formula	symmetry	case	functional	remark	result	lab value
tetragonal Mg2 Ru2 Y1	I4/mmm	-	SevenNet-0 (machine-learned potential)	-	lowest ω_opt(Γ) (< 0 if imaginary) 96.23 cm-1	-
tetragonal Ga1 Mg1 Zr2	P4/mmm	-	HSE06	-	density of states within about 0.2 eV of the Fermi energy 0.676 states/eV per atom; polycrystalline shear modulus in the Voigt-Reuss-Hill approximation 43.53 GPa; E_Hill 112.6 GPa; c11 142.7 GPa; c12 61.36 GPa; c13 72.18 GPa	-
Mg2Sc6O	Fm-3m	-	r2SCAN	-	unit-cell parameter a 9.097 Å; theoretical density 2.950 g/cm³; ⟨dNN⟩ 2.448 Å	-
V6Mo	R-3	-1.5% biaxial strain in the (0001) plane	PBEsol	-	average volume per atom 13.2 Å3/atom	-
anatase TiO2	I41/amd	-	PBEsol	-	bulk modulus K 191 GPa	bulk modulus = 179 GPa (anatase, single crystal, 298 K, high-pressure single-crystal X-ray diffraction)
trigonal Cs1 K1 S1 Se1	P3m1	-	PET-MAD-S 1.6 (machine-learned potential)	without LO-TO splitting	highest-frequency Γ mode without LO–TO splitting 369 cm-1	-
FeB-type TiSi	Pnma	-	WC	-	density of states within about 0.2 eV of the Fermi energy 0.309 states/eV per atom	-
cubic Li3 S4 Sb1	P-43m	-	PET-OMAD-S (machine-learned potential)	without LO-TO splitting	highest-frequency Γ mode without LO–TO splitting 402 cm-1	-
TiNiPt5	P4/mmm	-	EAM (force field)	-	lowest ω_opt(Γ) (< 0 if imaginary) 56.89 cm-1	-
monoclinic Bi2 Sb2 Se1 Te5	C2/m	-	HLE17	-	harmonic mean of the directional hole effective masses 0.206 mₑ	-
TiMo5Ge2	P-4m2	-	LDA	-	enthalpy of formation -0.35 eV/atom	-
tetragonal Al4 Cu5 W1	P4/mmm	-	SevenNet-l3i5 (machine-learned potential)	doubtful: it relaxed to a cell whose proportions differ from the given one's by over 8%	bulk modulus K 130 GPa	-
YTiNO2	I212121	-	PBEsol	-	enthalpy of formation -2.82 eV/atom	-
rhombohedral Al1 Fe1 Ru2	R-3m	-	PET-OMat-S (machine-learned potential)	-	Debye temperature ΘD from the average sound velocity 496.3 K	-
cubic Cd3 Cl2 Te2	I213	-	r2SCAN	-	enthalpy of formation -0.83 eV/atom	-
hexagonal Ba1 Cu1 P1	P63/mmc	-	PBEsol	without LO-TO splitting	highest-frequency Γ mode without LO–TO splitting 246 cm-1	-
tetragonal K2 S4 Sn1 Sr1	I-42m	-	r²SCAN+D3(BJ)	-	low-frequency dielectric constant 8.9	-
Li2TlAsTe4	I-42m	-	HSE06	-	calculated Eg (direct) 0.824 eV	-
hexagonal Al2 Mn1	P6/mmm	-	SevenNet-l3i5 (machine-learned potential)	not the ground state	average volume per atom 14.3 Å3/atom	-
Co3Ni	Pm-3m	at 4.5 GPa	HISS	-	lowest ω_opt(Γ) (< 0 if imaginary) 206.8 cm-1	-
cubic Ba1 O6 Pd1 Sr1 Zr1	F-43m	-	PBEsol	doubtful: two programs disagree under PBEsol	low-frequency dielectric constant 30.7	-
rhombohedral Al1 B2 Ba1 Ga1 O7	R3	+1.2% uniaxial strain along [11-20]	HSE06	-	calculated bandgap 6.10 eV	-
CoSb2-type IrN2	-	+0.75% uniaxial strain along [100]	B3LYP+SOC	-	E(ε) − E(0) 1.145 meV/atom; uniaxial stress (+ tensile, − compressive) 5.231 GPa	-
cubic Ni1 Sb1 V1	F-43m	at 2.5 GPa	MS-PBEl	-	density of states within about 0.2 eV of the Fermi energy 0.728 states/eV per atom; Fermi velocity averaged over the Fermi surface 1.626 10⁵ m/s; degree of spin polarisation around EF 96.55 %; max. atomic spin moment ms 1.951 Bohr magnetons	-